Calculated properties

| Crystal | Space group | Case | Functional | Remark | Highest phonon wavenumber at q = 0 (without LO–TO splitting) [cm^-1] | experimental value |
|---|---|---|---|---|---|---|
| InAl5As6 | P3m1 | +1.2% shear strain between [1-100] and [11-20] | GGA-PBEsol | without LO-TO splitting | 379 | - |
| Zn2SSe | P3m1 | -1.5% equibiaxial strain in (0001) | GGA-PBE | without LO-TO splitting | 290 | - |
| Ti2Pt2SiGe | P-4m2 | uniaxial [100] strain of -2.4% | PET-OMAD-S (machine-learned potential) | without LO-TO splitting | 341 | - |
| PbSn | R-3m | +1.5% biaxial strain in the (10-10) plane | MACE-MPA-0 (machine-learned potential) | without LO-TO splitting | 71 | - |
| In2GaPSb2 | P3m1 | - | DFT-LDA | without LO-TO splitting | 309 | - |
| ScZnAlO4 | R3m | +1% equibiaxial strain in (0001) | rigid-ion Morse (force field) | without LO-TO splitting | 785 | - |
| 2H-tungsten diselenide | P63/mmc | under an applied pressure of 6 GPa | DFT-LDA | without LO-TO splitting | 318 | WSe2 (P63/mmc) at ambient pressure: highest zone-centre phonon 310 cm⁻¹ (resonant Raman scattering) |
| Ni3In3Sn2 | Pm | - | PET-OMat-S (machine-learned potential) | without LO-TO splitting | 214 | - |
| Na2Cd3Te4 | P-43m | on the lattice of Na2Mg3Te4 | PET-OMAD-S (machine-learned potential) | without LO-TO splitting | 228 | - |
| zinc-blende indium(III) arsenide | F-43m | [001]–[110] shear strain: +4.5% | GFN1-xTB (tight binding) | without LO-TO splitting | 229 | unstrained InAs (F-43m): highest zone-centre phonon 216.3 cm⁻¹ (Raman line scan) |
| PbCdSe2 | R3m | - | SevenNet-l3i5 (machine-learned potential) | without LO-TO splitting | 160 | - |
| ZrTiTe4 | - | sheet, +2.4% biaxial strain in its plane | PET-OMat-S (machine-learned potential) | without LO-TO splitting | 228 | - |